| Compound | Symmetry | Case | Functional | Remark | Result | experiment |
|---|---|---|---|---|---|---|
| As4HgIn7P4 | P1, no. 1 | dopants on mutually distant sites | HSE06 | - | calculated maximum gap around the Fermi energy 0.557 eV; calculated HOMO-LUMO energy gap ΔEHL 0.000 eV | - |
| Cd2Se3TeZn2 | C2, no. 5 | mercury substitutional on zinc, 1/8 substitution | r2SCAN | - | calculated maximum gap around the Fermi energy 1.107 eV; calculated HOMO-LUMO energy gap ΔEHL 1.107 eV | - |
| orthorhombic magnesium germanium nitride | Pna21, no. 33 | vanadium substitutional on magnesium, 1/8 substitution | PBEsol | - | calculated maximum gap around the Fermi energy 2.259 eV; calculated HOMO-LUMO energy gap ΔEHL 0.000 eV | MgGeN2 (Pna21): band gap 4.28 eV (film, optical transmittance) |
| GaInN3Sc | C2, no. 5 | neutral nitrogen vacancy defect (site 3 of 3), 36-atom simulation cell | PBEsol | - | calculated maximum gap around the Fermi energy 1.153 eV; calculated HOMO-LUMO energy gap ΔEHL 0.000 eV | - |
| Cu2GeS3TeZn | Cm, no. 8 | silver substitutional on copper, 1/8 substitution | HSE06 | - | calculated maximum gap around the Fermi energy 1.190 eV; calculated HOMO-LUMO energy gap ΔEHL 1.190 eV | - |
| CdCs2Pb | Cmcm, no. 63 | potassium substitutional on cesium, 25% K doping | DD-RSH-CAM | - | calculated maximum gap around the Fermi energy 0.607 eV; calculated HOMO-LUMO energy gap ΔEHL 0.607 eV | - |
| B5N3P2 | Imm2, no. 44 | silicon substitutional on boron (next to 4 N), 1/35 substitution | GFN1-xTB (tight binding) | - | calculated maximum gap around the Fermi energy 1.448 eV; calculated HOMO-LUMO energy gap ΔEHL 0.000 eV | - |
| K2NiF4-type C2S | I4/mmm, no. 139 | gallium substitutional on silicon, 1/5 substitution | HSE06 | - | calculated maximum gap around the Fermi energy 6.156 eV; calculated HOMO-LUMO energy gap ΔEHL 0.000 eV | - |
| wurtzite-stannite Cu2HgSe4Si | - | cobalt substitutional on copper, 1/8 substitution | HSEsol | doubtful | calculated maximum gap around the Fermi energy 0.548 eV | - |
| Cl4CuLi3 | R3m, no. 160 | - | r2SCAN | - | calculated maximum gap around the Fermi energy 2.237 eV; calculated HOMO-LUMO energy gap ΔEHL 2.237 eV | - |
| Pb5Se2Sn2Te5 | Cm, no. 8 | bismuth substitutional on lead (site 2 of 5), 1/15 substitution | r2SCAN | - | calculated maximum gap around the Fermi energy 0.465 eV; calculated HOMO-LUMO energy gap ΔEHL 0.000 eV | - |
| Ge2N2O | Cm, no. 8 | - | HSE06 | - | calculated maximum gap around the Fermi energy 4.450 eV; calculated HOMO-LUMO energy gap ΔEHL 4.450 eV | - |
| NaBe4As3 | P4/mmm | neutral As vacancy (4-fold site), 64-atom cell | PBEsol | - | calculated maximum gap around the Fermi energy 0.296 eV; calculated HOMO-LUMO energy gap ΔEHL 0.000 eV | - |
| Mg2SiO4 (dimagnesium silicate) | P-3m1, no. 164 | lead substitutional on silicon, 1/4 substitution | BLYP | doubtful | calculated maximum gap around the Fermi energy 2.393 eV | undoped Mg2SiO4 (forsterite, Pnma): band gap 7.8 eV |
| BaK2MnO8V2 | P-3m1, no. 164 | neutral potassium vacancy defect, 28-atom simulation cell | PBEsol | doubtful | calculated maximum gap around the Fermi energy 0.583 eV | - |
| rutile (titania) | - | - | optB88-vdW | - | calculated maximum gap around the Fermi energy 1.831 eV; calculated HOMO-LUMO energy gap ΔEHL 1.831 eV | band gap 3.05 eV (rutile, crystalline) |
| HLiTe | Pmc21, no. 26 | phosphorus substitutional on tellurium (site 2 of 2), 12.5% P doping | HSE06@PBE | - | calculated maximum gap around the Fermi energy 1.407 eV; calculated HOMO-LUMO energy gap ΔEHL 0.958 eV; total spin magnetic moment of the cell 1 Bohr magnetons; largest local spin magnetic moment μ_spin 0.243 Bohr magnetons | - |
| AgIn3Sb2Te2 | P-4m2, no. 115 | - | HSE06 | - | calculated maximum gap around the Fermi energy 0.403 eV; calculated HOMO-LUMO energy gap ΔEHL 0.403 eV | - |
| CaIPSr | R3m, no. 160 | bromine substitutional on iodine, 25% Br doping | LDA | - | calculated maximum gap around the Fermi energy 1.545 eV; calculated HOMO-LUMO energy gap ΔEHL 1.545 eV | - |
| chalcopyrite magnesium silicon arsenide | I-42d, no. 122 | tin substitutional on arsenic, 12.5% Sn doping | HSE06 | - | calculated maximum gap around the Fermi energy 0.585 eV; calculated HOMO-LUMO energy gap ΔEHL 0.585 eV; total spin magnetic moment of the cell 1 Bohr magnetons; largest local spin magnetic moment μ_spin 0.208 Bohr magnetons | undoped MgSiAs2 (I-42d): band gap 1.83 eV |
| Cd5MgTe6 | P-4m2, no. 115 | chlorine substitutional on tellurium (site 1 of 3), 1/12 substitution | optPBE-vdW | - | calculated maximum gap around the Fermi energy 0.644 eV; calculated HOMO-LUMO energy gap ΔEHL 0.000 eV | - |
| BeCd3Te4 | I-42m, no. 121 | gold substitutional on cadmium (site 1 of 2), 1/15 substitution | r²SCANh | - | calculated maximum gap around the Fermi energy 1.405 eV; largest local spin magnetic moment μ_spin 0.171 Bohr magnetons | - |
| AgCs2S4V | Fddd, no. 70 | titanium substitutional on vanadium, 1/4 substitution | DSH | doubtful: a hybrid seldom loses a moment, so this one has probably kept a false state from its start | calculated maximum gap around the Fermi energy 2.813 eV; calculated HOMO-LUMO energy gap ΔEHL 0.000 eV; total spin magnetic moment of the cell 0.000 Bohr magnetons; largest local spin magnetic moment μ_spin 0.065 Bohr magnetons | - |
| B3Si | Imma | O substituting for B (site 2 of 4), 1 in 48 | HSE06 | - | calculated maximum gap around the Fermi energy 1.044 eV; calculated HOMO-LUMO energy gap ΔEHL 0.000 eV | undoped B3Si (Imma): band gap 2.0 eV (diffuse reflectance) |
| K3NbSe2Te2 | Fmm2, no. 42 | arsenic substitutional on tellurium, 1/8 substitution | DSH | doubtful | calculated maximum gap around the Fermi energy 1.602 eV | - |
| La2NbO8Ta | P2, no. 3 | zirconium substitutional on lanthanum (site 1 of 2), 1/4 substitution | GW (G₀W₀@r²SCAN) | - | calculated maximum gap around the Fermi energy 3.079 eV; calculated HOMO-LUMO energy gap ΔEHL 1.627 eV | - |
| Fr2RbSb | P63/mmc, no. 194 | phosphorus substitutional on antimony, 1/8 substitution | r²SCANh | - | calculated maximum gap around the Fermi energy 0.401 eV; calculated HOMO-LUMO energy gap ΔEHL 0.401 eV | - |
| InGaZnO4 (indium gallium zinc oxide) | R3m, no. 160 | tungsten substitutional on indium, 1/4 substitution | HSE06 | doubtful: the moment doesn't fit the electron count, so bands are partly filled on this k-mesh | calculated maximum gap around the Fermi energy 2.536 eV; calculated HOMO-LUMO energy gap ΔEHL 0.000 eV; total spin magnetic moment of the cell 2.771 Bohr magnetons; largest local spin magnetic moment μ_spin 2.222 Bohr magnetons | undoped InGaZnO4 (R-3m): band gap 3.5 eV (single crystal) |
| stannite Cu2CdSiTe4 | I-42m | Br substituting for Te, 1 in 16 | ωB97X | - | calculated maximum gap around the Fermi energy 4.838 eV; calculated HOMO-LUMO energy gap ΔEHL 4.838 eV; total spin magnetic moment of the cell 1 Bohr magnetons; largest local spin magnetic moment μ_spin 0.246 Bohr magnetons | - |
| Sn3PtS3Se5 | P3m1 | Zr substituting for Pt, 1 in 4 | HSE06 | - | calculated maximum gap around the Fermi energy 1.209 eV; calculated HOMO-LUMO energy gap ΔEHL 1.209 eV | - |
| Cd4S3Te | P-4m2, no. 115 | neutral tellurium vacancy defect, 32-atom simulation cell | r2SCAN | - | calculated maximum gap around the Fermi energy 1.153 eV; calculated HOMO-LUMO energy gap ΔEHL 1.153 eV | - |
| Hf2Pt2S3Se5 | - | Br substituting for S (site 1 of 3) in a sheet, 1 in 9 | r²SCAN+D3(BJ)-ATM | - | calculated maximum gap around the Fermi energy 0.578 eV; calculated HOMO-LUMO energy gap ΔEHL 0.000 eV | - |